{"compound": "CsCoB3F12", "space_group": "Cm", "method": "PBE+U", "largest spin moment on one atom [μB]": 2.820}
{"compound": "GeCrTe3", "system": "2D form", "method": "HSE06", "largest spin moment on one atom [μB]": 3.287}
{"compound": "MoVSe4", "space_group": "P-6m2, No. 187", "method": "LDA", "largest spin moment on one atom [μB]": 0.453}
{"compound": "Ni3Au5", "space_group": "P4mm", "method": "PBEsol", "largest spin moment on one atom [μB]": 0.516}
{"compound": "GeMn4O7", "space_group": "P63, No. 173", "method": "PBE+U", "largest spin moment on one atom [μB]": 4.590}
{"compound": "MgCoO2", "space_group": "Pmc21, No. 26", "method": "PBE", "remark": "not the ground state", "largest spin moment on one atom [μB]": 2.630}
{"compound": "cobalt aluminate spinel", "system": "-3.6% [110] uniaxial strain, lateral dimensions fixed", "method": "LDA", "largest spin moment on one atom [μB]": 2.410, "energy relative to the unstrained cell [meV/atom]": 14.49, "uniaxial stress, positive in tension [GPa]": -13.79, "experimental value": "unstrained CoAl2O4 (spinel, Fd-3m): ordered moment = 2.4 μB (powder, for Co, 1.6 K, zero-field 59Co NMR with measured hyperfine coupling)"}
{"compound": "Li3Fe3PdO8", "space_group": "R-3m", "system": "+0.8% biaxial strain in the (0001) plane", "method": "AM05+U", "largest spin moment on one atom [μB]": 4.274}
{"compound": "dysprosium tantalate (DyTaO4)", "space_group": "P2/c, No. 13", "system": "ε_biax = +2% in the (010) plane", "method": "revTPSS", "largest spin moment on one atom [μB]": 4.681}
{"compound": "LiNi6AsP3", "space_group": "P-6m2, No. 187", "method": "PBE", "largest spin moment on one atom [μB]": 0.000}
{"compound": "Zr10NiSnAs4", "space_group": "I422, No. 97", "method": "PBE", "largest spin moment on one atom [μB]": 0.000}
{"compound": "Hf2TiVO8", "space_group": "Cmm2, No. 35", "method": "PBE", "largest spin moment on one atom [μB]": 0.912}